Computed values

HSEsol predicts that the (112̄0) face of FrOsF₆ (No. 148) (d_slab = 12.1 Å) has a maximum spin magnetic moment on a single atom of 2.332 μB.

r²SCAN+rVV10 gives the (010) face of LiFeAl₂O₆ (No. 12) (d_slab = 8.4 Å) (remark: not the ground state) a maximum spin magnetic moment on a single atom of 2.528 μB.

r²SCAN+rVV10 predicts that the (101̄0) face of MnPtF₆ (No. 148) (d_slab = 6.0 Å) (remark: not the ground state) has a maximum spin magnetic moment on a single atom of 4.051 μB.

LDA gives CuP₂O₄H₄ (No. 14) a maximum spin magnetic moment on a single atom of 0.000 μB.

HISS predicts that the (010) face of FeCo₂B (No. 62) (d_slab = 16.3 Å) (remark: doubtful: the cells may be in different spin or electronic states, so their differences needn't come from the stated change) has a maximum spin magnetic moment on a single atom of 3.171 μB.

r²SCAN gives Ca3FeN3 (Cmcm) a maximum spin magnetic moment on a single atom of 2.283 μB.

LDA gives V2OH2F2 (C2/c) a maximum spin magnetic moment on a single atom of 1.830 μB.

r²SCAN+rVV10 predicts that Pd substituting for Rh in AgRhF4 (Cmmm) (25% Pd) has a maximum spin magnetic moment on a single atom of 1.025 μB.

HSE03 predicts that EuB3O6 (C2/c) has a maximum spin magnetic moment on a single atom of 5.964 μB.

HSE predicts that Fe₂Co₅Ni₄Pd (No. 12) has a maximum spin magnetic moment on a single atom of 3.357 μB.

HSE gives Cd₆Hg₄Zn₂SbSe₁₁ (No. 8) (remark: doubtful) a maximum spin magnetic moment on a single atom of 0.000 μB.

HSE gives the (100) face of orthorhombic perovskite NaCoF₃ (d_slab = 5.6 Å) (remark: not the ground state) a maximum spin magnetic moment on a single atom of 2.666 μB.

r²SCAN predicts that the (100) face of NaCuF₃ (No. 62) (d_slab = 5.6 Å) has a maximum spin magnetic moment on a single atom of 0.771 μB.

HSE predicts that the (11-20) surface of TlCoBiCl6 (P312) (10.0 Å film) has a maximum spin magnetic moment on a single atom of 2.720 μB.

HSE gives the Ca_Na defect in CsNaPH (No. 156) (on 1 of 9 sublattice sites) (remark: doubtful: the result may have an error that comes from the set-up or the analysis) a maximum spin magnetic moment on a single atom of 0.050 μB.

AM05 predicts that KAgReCl₆ (No. 149) has a maximum spin magnetic moment on a single atom of 2.271 μB.

HSE12s gives the (100) face of MnAg₃S₄ (No. 121) (d_slab = 11.2 Å) a maximum spin magnetic moment on a single atom of 3.760 μB.

HSE gives K₂AgVCl₆ (No. 164) a maximum spin magnetic moment on a single atom of 1.908 μB.

r²SCAN+rVV10 gives the (110) face of Rb₃CrH₆ (No. 225) (d_slab = 9.3 Å) a maximum spin magnetic moment on a single atom of 2.364 μB.

LDA gives a 2D slab of HMnCl₃ (No. 2) (1-layer-thick film) (remark: not the ground state) a maximum spin magnetic moment on a single atom of 4.577 μB.

LDA+U predicts that M-GdNbO₄ has a maximum spin magnetic moment on a single atom of 6.859 μB.

LDA predicts that CrMoF₆ (No. 148) has a maximum spin magnetic moment on a single atom of 2.909 μB.

r²SCAN predicts that the (010) surface of Mn2HfWO8 (Cmmm) (3.5 Å film) (remark: not the ground state) has a maximum spin magnetic moment on a single atom of 3.432 μB.

TASK gives a neutral Fe-on-Pt antisite in Zr2FePtSb2 (I-42d) (24-atom cell) a maximum spin magnetic moment on a single atom of 2.167 μB.

r²SCAN gives thortveitite-type Mn₂P₂O₇ (remark: not the ground state) a maximum spin magnetic moment on a single atom of 4.408 μB.

r²SCAN gives a 2D slab of VOF₂ (No. 44) (N = 3 layers) a maximum spin magnetic moment on a single atom of 1.066 μB.

When BaFe2P2O8 (R-3) is measured, the ordered moment is 5 μB (for Fe, powder neutron diffraction). r²SCAN predicts that BaFe₂P₂O₈ (No. 148) has a maximum spin magnetic moment on a single atom of 3.591 μB.

r²SCAN gives the v_Ga (q = 0) defect (site 1 of 6) in Ga₆P₃As₂Sb (No. 6) (24 atoms per supercell) a maximum spin magnetic moment on a single atom of 0.250 μB.

GGA-PBEsol gives CaCuPtO₄ (No. 74) a maximum spin magnetic moment on a single atom of 0.536 μB.

B3LYP predicts that Cs₂KCr₃Te₆ (No. 12) has a maximum spin magnetic moment on a single atom of 3.318 μB.

HSEsol predicts that the (100) face of PuOBr (No. 129) (d_slab = 4.0 Å) has a maximum spin magnetic moment on a single atom of 4.230 μB.

TASK gives Sr₄FeSbO₈ (No. 65) (remark: not the ground state) a maximum spin magnetic moment on a single atom of 4.216 μB.